DFT results

SrPbZr2O6 [P4/mmm, No. 123] by optB88-vdW => calculated bandgap energy 3.10 eV
Si5Ge7 [P3, No. 143] by PET-OMAD-S (machine-learned potential) => volume 21.5 Å3/atom
NiSi [Pmmn, No. 59] by SevenNet-l3i5 (machine-learned potential) (remark: doubtful: it relaxed to a cell whose proportions differ from the given one's by over 8%) => volume 11.7 Å3/atom [measured: NiSi (Pnma): volume 12.10 Å³/atom (diffraction)]
Sn2ZrTiO6 [Pmm2, No. 25] by LDA (remark: doubtful: the result may have an error that comes from the set-up or the analysis) => conduction-band effective mass 0.50 m_0
LiHgC12 [P6/mmm] by PBE => mass per unit volume 3.008 g/cm3, average nearest-neighbor distance 1.705 Å, a-axis lattice constant 4.297 Å
Ca2TiSnO6 [P4/mmm, No. 123], at 12 GPa by rigid-ion Morse (force field) => volume 11.5 Å3/atom
Cr2AlNbTe6 [R3, No. 146] by LAK (remark: doubtful: it includes the strain energy of another functional's geometry) => ΔHf -0.23 eV per atom
Ba2CaMoO6 [Fm-3m], +3% biaxial strain in the (001) plane by PBE (remark: doubtful) => hole conductivity effective mass (directional harmonic mean) 1.928 m_0